- (110)-oriented orthorhombic Cs2TiCl4Br2 surface (space group Imm2), 12.0 Å film: GGA-PBE ionization potential 6.2 eV
- (10-10)-oriented hexagonal CdTe surface, 7.9 Å film: r²SCAN ionization potential 5.6 eV [experiment: CdTe (F-43m): ionisation energy = 5.9 eV (photoemission threshold)]
- monoclinic SnPtSSe3 (space group Pm), isolated sheet, 4 layers: GGA-PBEsol (remark: doubtful) ionization potential 4.8 eV
- (11-20)-oriented trigonal SrBi2O6 surface (space group P-31m), 11.1 Å film: vdW-DF-cx ionization potential 7.0 eV
- (010)-oriented orthorhombic SnS surface (space group Pnma), 6.0 Å film: GGA-PBE ionization potential 4.9 eV [experiment: SnS (Pnma): ionisation energy = 4.71 eV (single crystal, 300 K, XPS)]
- zinc-blende InSb (space group F-43m), (110) surface, 13.8 Å film: vdW-DF-C09 ionization potential 4.5 eV [experiment: ionisation energy = 4.77 eV (single crystal, (110) face, 300 K, p-type, 5e14 cm-3, photoelectric emission)]
- (11-20)-oriented R8 Ge surface, 7.5 Å film, hydrogen-capped: LDA ionization potential 4.3 eV
- cadmoselite (CdSe), (11-20) facet, 6.4 Å film: LDA ionization potential 6.0 eV [experiment: CdSe (wurtzite, P63mc): ionisation energy = 6.5 eV]
- (11-20)-oriented CuPt-ordered In0.5Al0.5P surface (space group R3m), 10.0 Å film: GGA-PBEsol ionization potential 5.5 eV
- α-GeSe (space group Pnma), sheet, 2 layers: HSE06@PBE ionization potential 4.8 eV [experiment: GeSe (orthorhombic (GeS-type, Pnma)): ionisation energy = 5.47 eV (photoemission)]
- alpha-SnO, isolated sheet, 2 layers: optB88-vdW ionization potential 4.8 eV [experiment: SnO (P4/nmm): ionisation energy = 4.65 eV (film, p-type, measured in air, photoelectron spectroscopy in air)]
- (110)-oriented rock-salt BaO surface, 9.9 Å film: GGA-PBEsol ionization potential 2.7 eV [experiment: BaO (Fm-3m): ionisation energy = 5 eV (photoemission threshold)]
- (001)-oriented monoclinic RbBSe3 surface (space group P21/c), 11.9 Å film: HSE06@PBE ionization potential 5.3 eV
- (11-20)-oriented trigonal InAl2AsSb2 surface (space group P3m1), 6.6 Å film: GGA-PBE ionization potential 4.9 eV
- (11-20)-oriented rhombohedral ScInO3 surface (space group R3c), 5.4 Å film: LDA ionization potential 6.3 eV
- monoclinic SnPtS2Se2 (space group P2/m), isolated sheet, 1 layer: LDA ionization potential 6.1 eV
- (100)-oriented tetragonal Mg3H2Cl4 surface (space group I4/mmm), 3.6 Å film: GGA-PBEsol ionization potential 7.4 eV
- (010)-oriented orthorhombic AgTlTe surface (space group Pnma), 7.3 Å film: HSE06@PBE ionization potential 5.1 eV
- (101)-oriented tetragonal PtS surface (space group P42/mmc), 9.0 Å film: GGA-PBE ionization potential 5.3 eV
- Janus PtSSe (space group P3m1), sheet, 2 layers: GGA-PBEsol (remark: doubtful) ionization potential 5.7 eV
- (010)-oriented monoclinic Hg3S2Se surface (space group Cm), 12.6 Å film: GGA-PBEsol ionization potential 5.4 eV
- WMoO6 (space group Pm), sheet, 1 layer: HSE06@PBE (remark: doubtful) ionization potential 9.9 eV
- 3R-WS2 (space group R3m), sheet, 2 layers: LDA+SOC (remark: doubtful) ionization potential 5.4 eV [experiment: WS2 (R3m): ionisation energy = 5.74 eV (film, 1 layer)]
- (100)-oriented PbFCl-type SrFCl surface, 4.2 Å film: vdW-DF2 ionization potential 7.9 eV
- (100)-oriented orthorhombic K2S3 surface (space group Cmc21), 7.1 Å film: GGA-PBEsol ionization potential 4.7 eV
- YLuCl6, isolated sheet: r²SCAN ionization potential 8.7 eV
- (11-20)-oriented rhombohedral ordered AlAs0.5Sb0.5 surface (space group R3m), 4.2 Å film: r²SCAN ionization potential 5.7 eV
- (11-20)-oriented trigonal ordered InAs0.5Sb0.5 surface (space group P3m1), 4.4 Å film: GGA-PBEsol ionization potential 5.2 eV
- Sc2Ge2S5 (space group P-3m1), sheet, 1 layer: LAK ionization potential 6.2 eV
- CuTaS3 (space group Pnma), (001) surface, 11.7 Å film: HSE ionization potential 6.2 eV
- (001)-oriented orthorhombic perovskite SrZrO3 surface (space group Pnma), 5.8 Å film: r²SCAN ionization potential 5.6 eV
- W3TeS5, isolated sheet: GGA-PBEsol (remark: doubtful) ionization potential 5.8 eV